Simulation summary

Calculations on HfZrGe (P-62m) with DFT-PBEsol yield a volume of 19 Å3/atom.

With MACE-MPA-0 (machine-learned potential), we obtain for ordered MgHf₀.₅Ti₀.₅PN (P-1) a volume of 15 Å3/atom.

Calculations on CuGaSn2O6 (R3) with DFT-r2SCAN yield a volume of 11 Å3/atom.

Calculations on zinc-blende cadmium(II) telluride (F-43m) with BLYP yield a volume of 38 Å3/atom. In experiments on CdTe (F-43m), the volume is 34.01 Å³/atom (diffraction).